Calculated properties

Crystal, Space group, Case, Theory, Remark, Result, lab value
orthorhombic YCo, "Cmcm, orthorhombic", -2% uniaxial deformation along [100], r2SCAN, -, lattice constant a 4.020 Å; length of lattice vector b 10.32 Å; unit cell dimension c 3.848 Å; density ρ 6.151 g/cc; average nearest-neighbor distance 2.536 Å; d_min(Y–first shell) 2.857 Å, "YCo (Cmcm): a = 4.106, b = 10.358, c = 3.906 Å (single-crystal and powder diffraction, on the paper's own axes)"
rhombohedral Bi3S4, "R-3m, rhombohedral", -, HSE06, -, electronic DOS in a window of about ±0.2 eV centered on the Fermi energy 0.313 states/eV per atom, -
tetragonal Rh4Cu2In2BC, "I4/mmm, tetragonal", "+6.75% shear, axes [110] and [001]", LDA, -, electronic DOS in a window of about ±0.2 eV centered on the Fermi energy 0.343 states/eV per atom, -
rhombohedral GeBi6Te10, "R-3m, rhombohedral", under biaxial strain of -2.4% in the (0001) plane, r2SCAN+D3(BJ), -, lattice constant a 4.262 Å; unit cell dimension c 107.5 Å; density ρ 7.669 g/cc; average nearest-neighbor distance 3.045 Å; d_min(Bi–first shell) 3.032 Å; longest Bi bond length in the first coordination shell 3.249 Å, "unstrained GeBi6Te10 (trigonal, R-3m): a = 4.351, c = 101.874 Å (92 K), density = 7.769 g/cm³ (calculated from lattice parameters)"
monoclinic PtIrGeSi, "Pm, monoclinic", "under biaxial strain of +1.5% in the (010) plane, other dimensions fixed", PBEsol, -, electronic DOS in a window of about ±0.2 eV centered on the Fermi energy 0.171 states/eV per atom; ΔE vs. the undeformed cell 9.299 meV per atom; mean in-plane stress σ∥ (positive = tensile) 6.484 GPa, -
tetragonal AgAl2S4, "P-42m, tetragonal", "under biaxial strain of +1.5% in the (001) plane, other dimensions fixed", HSE06, -, electronic DOS in a window of about ±0.2 eV centered on the Fermi energy 0.533 states/eV per atom; ΔE vs. the undeformed cell 3.565 meV per atom; mean in-plane stress σ∥ (positive = tensile) 1.564 GPa, -
W3NbS6Te2, Imm2, -, rev-vdW-DF2, doubtful: it includes the strain energy of another functional's geometry, E_form -0.83 eV/atom, -
monoclinic La2TaNbO8, "P2, monoclinic", -, r2SCAN, -, CBM effective mass 2.44 m₀, -
monoclinic Fe3Pt2Ni, "C2/m, monoclinic", -, PBEsol, -, average volume per atom 12.7 Å^3/atom, -
Al3PtCu4, P2/m, -, optPBE-vdW, -, electronic DOS in a window of about ±0.2 eV centered on the Fermi energy 0.296 states/eV per atom, -
Sr2UNiO6, Fm-3m, -, r2SCAN, -, average volume per atom 13.6 Å^3/atom, -
tetragonal NbPSe, "P4/nmm, tetragonal", using the UPSe cell parameters, LDA, -, electronic DOS in a window of about ±0.2 eV centered on the Fermi energy 0.702 states/eV per atom, -